Computed values

TaNbNiAl [F-43m]
functional: DFT-r2SCAN
volume: 15.4 Å³/atom

C4H12As10S8 [P-1], at a pressure of 2 GPa
functional: r2SCAN+D3(BJ)
volume: 15.8 Å³/atom

ordered Si0.75Sn0.25 [Fm-3m]
functional: WC
volume: 17.7 Å³/atom

Al2TaNbO8 [P2]
functional: MACE-MPA-0+D3(BJ) (machine-learned potential)
volume: 10.2 Å³/atom

Heusler Ni2CuSn
functional: LAK
volume: 13.7 Å³/atom
expt.: volume = 13.05 Å³/atom (diffraction)

ordered In0.75Ga0.25Se [R3m], biaxially strained by +1% in the (0001) plane
functional: HSE06+D3
volume: 29.1 Å³/atom

K5AuCl4 [C2/m]
functional: PET-OMAD-S+D3(BJ) (machine-learned potential)
volume: 29.6 Å³/atom

CrB-type TaB
functional: DFT-r2SCAN
volume: 11.3 Å³/atom
expt.: volume = 11.21 Å³/atom (diffraction)

Ba2CuInO3S [P4/nmm]
functional: DFT-r2SCAN
volume: 17.8 Å³/atom

Nb4Ga3 [P6/mmm]
functional: DFT-PBEsol
volume: 16.1 Å³/atom

cubic perovskite PbHfO3
functional: DFT-HSE06
volume: 13.9 Å³/atom
expt.: PbHfO3 (Pbam): volume = 13.97 Å³/atom (diffraction)

zinc-blende GaN, uniaxial strain ε = +1.6% along [110]
functional: DFT-HSE06
volume: 11.5 Å³/atom
expt.: unstrained GaN (P63mc): volume = 11.52 Å³/atom (diffraction)